Computed values

Task: estimate the TM result for ScHfZr6 intermetallic (space group Amm2, orthorhombic).
Answer: density of states within about 0.4 eV of the Fermi level 0.984 states/eV per atom

Task: estimate the HSE06 result for a neutral vacant iron site (next to 3 Fe and 7 Ga) in ZrFe5Ga7 intermetallic (space group Cm, monoclinic) (26-atom host supercell).
Answer: density of states within about 0.4 eV of the Fermi level 0.301 states/eV per atom, spin polarisation near the Fermi level -21.42 %, net spin moment of the cell 22.87 μB and largest spin moment on one atom 3.016 μB

Task: estimate the optB88-vdW result for a (101) slab of TaSn2 intermetallic (space group I4/mcm, tetragonal) (film thickness 10.8 Å).
Answer: work function 4.51 eV

Q: What does optB88-vdW give for a (010) slab of LiO3 (lithium oxide) (space group Imm2, orthorhombic) (film thickness 7.5 Å)?
A: The work function is 6.67 eV.

Task: estimate the PBEsol result for CsScCdBr6 (cesium scandium cadmium bromide) (space group P312, trigonal).
Answer: lattice constant a 6.988 Å, lattice constant c 8.043 Å, density 3.758 g/cm³, mean distance to the nearest neighbour 2.759 Å and shortest distance between two atoms 2.642 Å

Task: estimate the LDA result for ordered La2Br2.5Cl0.5 (space group C2/m, monoclinic).
Answer: density of states within about 0.4 eV of the Fermi level 0.467 states/eV per atom

Q: What does HSE06 give for Mg substituting for Ag in CaAgZnSi2 (space group I-4m2) (1 in 5)?
A: The density of states within about 0.4 eV of the Fermi level is 0.150 states/eV per atom.

Task: estimate the optPBE-vdW result for CaCo2As2 (space group P4/nmm).
Answer: net moment 0.10 μB per atom

Q: What does PBEsol+DMFT give for LaNaNiO6W (space group P2_1/m, monoclinic)?
A: The largest lasting moment of a d shell in the paramagnet is 1.826 μB and the largest instantaneous moment of a d shell is 1.881 μB.

Task: estimate the r2SCAN result for a 2D slab of PtV2S6 (platinum vanadium sulfide) (space group C2/m, monoclinic) (2 layers thick).
Answer: theoretical band gap 0.00 eV

Task: estimate the HSE06 result for a Cl2Fr4O(100) slab (space group I4/mmm, tetragonal) (film thickness 5.8 Å).
Answer: mean distance to the nearest neighbour 2.985 Å, distance between the film's outermost nuclei 3.377 Å and shortest distance between two atoms 2.658 Å

Task: estimate the PBEsol result for the (10-10) surface of TaMnGe (space group P-62m) (22.2 Å film).
Answer: density of states within about 0.2 eV of the Fermi level 0.713 states/eV per atom, spin polarisation near the Fermi level 7.51 % and largest spin moment on one atom 2.664 μB

Task: estimate the PET-OMat-S+D3(BJ) (machine-learned potential) result for Al4As2GaN3 (space group P1, triclinic).
Answer: energy of formation -0.72 eV per atom

Q: What does GAM give for the (110) surface of CoPt2 (space group I4/mmm) (9.6 Å film)?
A: The work function is 5.00 eV.

Task: estimate the r2SCAN result for BaIr2B2 (barium iridium boride) (space group I4/mmm, tetragonal).
Answer: theoretical band gap 0.00 eV

Q: What does r²SCAN+SOC give for CaY2Au3 intermetallic (space group P4/mmm, tetragonal)?
A: The volume is 23.1 Å³ per atom.

Q: What does HSE06 give for a (001) slab of FeRh2Al8 intermetallic (space group Immm, orthorhombic) (film thickness 10.7 Å) (remark: not the ground state)?
A: The net moment is 0.10 μB per atom.

Q: What does HSEsol give for a Gd2S3-type O3Y2(001) slab (film thickness 6.4 Å)?
A: The ionization potential is 8.34 eV.

Task: estimate the r²SCAN+D3(BJ) result for a neutral vacant selenium site (site 3 of 4) in Hf3S2Se8Sn2 (space group P-3m1, trigonal) (45-site supercell, all Δμ = 0 relative to the elemental phases).
Answer: defect formation energy 4.04 eV

Q: What does r2SCAN give for Mg2La3In4 (space group C2/m)?
A: The shortest distance between two atoms is 2.883 Å.

Q: What does r²SCAN+rVV10 give for RuCoNi (space group I4mm) (remark: doubtful: it includes the strain energy of another functional's geometry)?
A: The energy of formation is 0.17 eV per atom.

Task: estimate the PBEsol result for a thin film exposing the (110) face of MgF2 (magnesium fluoride) (around 10 angstroms thick, outermost fluorine swapped out for chlorine).
Answer: ionization potential 6.45 eV

Task: estimate the r2SCAN result for a (100) slab of Zr3CoGe2 (zirconium cobalt germanide) (space group Pnma, orthorhombic) (film thickness 5.3 Å).
Answer: surface energy 1.83 J/m²

Q: What does SevenNet-l3i5 (machine-learned potential) give for Cd2K2STe2 (space group C2/m, monoclinic)?
A: The volume is 35.1 Å³ per atom.

Q: What does r²SCAN+SOC give for an iodine atom occupying a selenium lattice site in MgCu2SnSe4 (magnesium copper tin selenide) (space group P-42m, tetragonal) (12.5% I doping)?
A: The density of states within about 0.4 eV of the Fermi level is 0.183 states/eV per atom.

Q: What does PBEsol give for a (100) slab of CoPdSi (cobalt palladium silicide) (space group P4/nmm, tetragonal) (film thickness 14.0 Å)?
A: The net moment is 0.12 μB per atom.

Task: estimate the HSE06 result for a neutral vacant nickel site (5-fold site) in Sr2RhNi3Sb4 (strontium rhodium nickel antimonide) (space group P-4m2, tetragonal) (30-site supercell, all Δμ = 0 relative to the elemental phases) (remark: doubtful: it includes the strain energy of another functional's geometry).
Answer: defect formation energy 0.54 eV

Q: What does LDA+SOC give for a (010) slab of BaAg2VS4 (barium silver vanadium sulfide) (space group I222, orthorhombic) (film thickness 3.5 Å) (remark: doubtful: it includes the strain energy of another functional's geometry)?
A: The surface energy is 0.40 J/m².

Q: What does r2SCAN give for a neutral vacant tin site (6-fold site) in SrSn2Te3 (strontium tin telluride) (space group Pmc2_1, orthorhombic) (24-site supercell, all Δμ = 0 relative to the elemental phases)?
A: The defect formation energy is 0.76 eV.

Q: What does MACE-MPA-0 (machine-learned potential) give for a (101) slab of Hf4FeGa intermetallic (space group P4/mcc, tetragonal) (film thickness 8.3 Å)?
A: The surface energy is 1.77 J/m².

Task: estimate the vdW-DF2 result for MgYSc2O (magnesium yttrium scandium oxide) (space group P4/mmm, tetragonal).
Answer: density of states within about 0.4 eV of the Fermi level 0.802 states/eV per atom

As measured, undoped Mn2V2O7 (beta, monoclinic thortveitite-like, C2/m) has a band gap of 1.75 eV (powder, UV-vis diffuse reflectance).
Task: estimate the HSE12 result for a neutral vacant vanadium site in Mn2V2O7 (manganese vanadium oxide) (space group P-1, triclinic) (66-atom host supercell).
Answer: theoretical widest gap near the Fermi level 1.621 eV, theoretical gap between filled and empty levels 1.621 eV, net spin moment of the cell 55 μB and largest spin moment on one atom 4.565 μB